As measured, LaPtBi (F-43m) has a = 6.867 Å. Within r2SCAN meta-GGA, half-Heusler lanthanum platinum bismuthide (#216) is found to have a length of lattice vector a of 6.939 angstrom, a density of 10.80 g/cm³, an average nearest-neighbor distance ⟨d$_{NN}$⟩ of 3.005 angstrom and an average distance between Pt and its 8 nearest neighbours of 3.005 angstrom. Within PET-MAD-S 1.6 (machine-learned potential), GaAlBP3 (C2221) is found to have a bulk modulus of 101 GPa. orthorhombic TiGeO$_4$ (#65) was studied in TPSSh, where its calculated E$_{gap}$ equals 2.28 eV. monoclinic MnCd$_2$I$_5$Cl (#8) was studied in DFT-LDA, where its largest atomic spin magnetic moment equals 4.500 Bohr magnetons.